TaGaCl$_{8}$ (P2, #3) by LAK => computed E$_{gap}$ 3.2 eV
cubic AlLaO$_{3}$ (Pm$\bar{3}$m, #221), biaxially strained by -1% in the (111) plane by DFT-PBEsol => lattice parameter along the a axis 3.753 Å, ρ 6.721 g/cm3, average nearest-neighbor distance 2.029 Å, shortest O–X distance (X in the first shell) 1.876 Å, longest O bond length in the first coordination shell 1.876 Å, strain along the (111) plane normal 0.494 % [experiment: unstrained AlLaO3 (cubic, Pm-3m): a = 3.81 Å (high-temperature phase, above 435 C); unstrained AlLaO3 (rhombohedral perovskite, R-3c): density = 6.51 g/cm³]
MoP2 (Cmc21), +3% shear strain between [100] and [010] by rSCAN => D(E) averaged from about 0.2 eV below to about 0.2 eV above E$_{F}$ 0.160 states/eV per atom, energy difference ΔE with respect to the unstrained lattice 5.265 meV atom⁻¹, shear stress component 3.824 GPa
Zn$_{2}$Ti (P6$_{3}$/mmc, #194) by WC => D(E) averaged from about 0.4 eV below to about 0.4 eV above E$_{F}$ 0.695 states/eV per atom, electron spin polarization in an energy window around E$_{F}$ -12.36 %, largest on-site spin moment 0.915 Bohr magnetons
GaIn$_{2}$P$_{3}$ (P3m1, #156), biaxially strained by +1% in the (0001) plane by GFN1-xTB (tight binding) => cell volume per atom 25 Å³/atom
Pd$_{2}$Mn (Pnma, #62), (001) in-plane biaxial strain of +2%, no out-of-plane cell relaxation by MACE-MPA-0 (machine-learned potential) => energy difference ΔE with respect to the unstrained lattice 11.63 meV atom⁻¹, mean in-plane stress (negative in compression) 5.742 GPa
Zr$_{2}$BiKO$_{6}$ (Pmm2, #25), uniaxially strained by +3.6% along [010] by DFT-PBE => longest Zr bond length in the first coordination shell 2.313 Å, mean ε$_{trans}$ -1.069 %
rhombohedral ordered In₀.₅Ga₀.₂₅Al₀.₂₅As (R3m, no. 160) by DFT (LDA) => cell volume per atom 25 Å³/atom
BiMn$_{2}$SrO$_{6}$ (I4mm, #107), nonmagnetic calculation by DFT-r2SCAN => D(E) averaged from about 0.2 eV below to about 0.2 eV above E$_{F}$ 1.123 states/eV per atom
cubic ZnS by DFT-PBEsol => low-frequency dielectric constant 9 [experiment: static permittivity = 8.9 (300 K, oscillator fit to infrared reflectivity)]
WS$_{2}$, sheet, biaxial in-plane strain ε = +0.75% by LDA (VWN)+SOC => computed smallest valence-to-conduction band gap at the same k-point 1.556 eV
NiO (P4/nmm), on the lattice of GeO by r²SCAN+SOC => computed E$_{gap}$ 0.3 eV [experiment: unstrained NiO (rock salt, Fm-3m): band gap = 3.7 eV]